Benchmark for Pb2(IO3)(PO4) (P21/c)

Volume: calculated: r2SCAN 15.09 Å³/atom | measured: 15.01 Å³/atom (293 K, diffraction)